Simulation summary

Gd3LuS6 (Pmma) | r2SCAN+rVV10 | atomic volume 22.6 Å3/atom
tetragonal Fe2B (I4/mcm) | r2SCAN meta-GGA | largest atom-resolved magnetic moment 2.45 μB | magnetization 1.97 T | absolute spin polarisation at the Fermi level 58 % | energetic preference for ferromagnetism over the lowest-lying alternative ordering 164 meV per magnetic atom [observed: ordered moment = 1.9 μB (tetragonal CuAl2-type, for Fe), saturation magnetisation = 1.51 T (293 K)]
LaBiO3 (R3c) | HSE06 hybrid DFT | theoretical direct gap E_g^dir 4.63 eV | theoretical band gap including spin-orbit coupling 4.20 eV | density ρ 7.36 g/cc | formation energy with respect to competing phases 89 meV per atom
MnPd7 (Fm-3m) | r2SCAN meta-GGA | largest atom-resolved magnetic moment 4.27 μB | magnetization 0.63 T | absolute spin polarisation at the Fermi level 56 % | energetic preference for ferromagnetism over the lowest-lying alternative ordering 28.1 meV per magnetic atom